First-principles data

Pd₃Au₃In₂ (Pmmm, #47) by r²SCAN (remark: metallic, and in good metals electrons carry most of the heat) => bulk over shear modulus 4.35, longitudinal sound speed 3.72 km/s, transverse sound speed 1.56 km/s, mean sound speed 1.77 km/s, Debye temperature 205 K, minimum lattice thermal conductivity 0.58 W/(m K)
MnC₄N₆ (Pnnm, #58) by r²SCAN => mean electron mass 3.00 m_e
Mg₃IrPd₂Sn₃ (P6̄2m, #189) by r²SCAN => states at the Fermi level 0.31 per eV per atom
KLiFe₂P₂ (P4mm, #99) by r²SCAN => mean Bader charge (K) 0.75 e, mean Bader charge (Li) 0.87 e, mean Bader charge (Fe) 0.48 e, mean Bader charge (P) -1.29 e
LaIrPdGe₂ (P4/nmm, #129) by r²SCAN => nearest neighbours (Ir–Ge) 2.50 Å, nearest neighbours (Pd–Ge) 2.52 Å, nearest neighbours (La–Pd) 3.25 Å
La₄GeSb₂Se (P2/m, #10) by r²SCAN+rVV10 => electrons per atom (filled shells, La 5d) 2.0, electrons per atom (filled shells, La 4f) 0.1, band centre from the Fermi level (filled shells, La 4f) -1.37 eV, electrons per atom (filled shells, Ge 4s) 1.4, band centre from the Fermi level (filled shells, Ge 4s) -7.21 eV, electrons per atom (filled shells, Ge 4p) 3.1
BaNiRhGe₂ (I4̄m2, #119) by r²SCAN => mean Bader charge (Ba) 1.28 e, mean Bader charge (Ni) -0.12 e, mean Bader charge (Rh) -0.61 e, mean Bader charge (Ge) -0.28 e
CsRb₂Ca₂Cl₇ (I4/mmm, #139) by HSE => computed least direct gap 6.60 eV, computed band gap with spin-orbit coupling 6.43 eV
K₂GaI₅ (I4mm, #107) by r²SCAN+rVV10 => mean Bader charge (K) 0.87 e, mean Bader charge (Ga) 1.05 e, mean Bader charge (I) -0.56 e
Tl₃CdBr₆ (P2₁/c, #14) by r²SCAN+rVV10 => band centre from the Fermi level (filled shells, Br 4p) -2.34 eV
In₂HfF₆ (P3̄m1, #164) by r²SCAN+rVV10 shifted to the HSE06 gap => refractive index at 589 nm (across c) 2.49, refractive index at 589 nm (along c) 1.69
PON (Cc, #9) by r²SCAN => energy of formation -1.28 eV/atom; vs measured: PON (alloy, I-42d): formation enthalpy = -371.7 kJ/mol (298 K, high-temperature solution calorimetry in sodium molybdate melt)
Ge₄Se₃S (P1̄, #2) by r²SCAN+rVV10 => electron mass (normal to the ab plane) 0.11 m_e, electron mass (at 24° from a) 1.0 m_e, electron mass (at 28° from the normal to the ac plane) 1.1 m_e
CaAc₂CoO₆ (P2₁/c, #14) by HSE => computed least direct gap 3.14 eV, computed band gap with spin-orbit coupling 3.10 eV
MgGa₄ (I4/mmm, #139) by r²SCAN => reflectance (450 nm) 75 %, reflectance (550 nm) 75 %, reflectance (633 nm) 70 %, reflectance (650 nm) 69 %
Mg₅Au₂ (Ibam, #72) by r²SCAN => mean Bader charge (Mg) 1.48 e, mean Bader charge (Au) -3.70 e